Computed values

Compound & Symmetry & Case & observed & Functional & Remark & Result \\
\hline
CO2 & Cmce & at 1 GPa & - & DFT-LDA & - & hole mass (harmonic mean over directions) 2.071 m_e \\
WTa2S4Se2 & P3m1, #156 & - & - & HSE06+D3(BJ) & doubtful: it includes the strain energy of another functional's geometry & energy of formation -1.02 eV per atom \\
C6H14N2O10 & P-1, #2 & - & volume 8.50 Å³/atom (93 K, diffraction) & r²SCAN+D4 & - & volume 8.2 Å³ per atom \\
K3RbCl8F4 & I4/mmm, #139 & - & - & GGA-PBEsol & - & mean electron mass 0.49 electron masses \\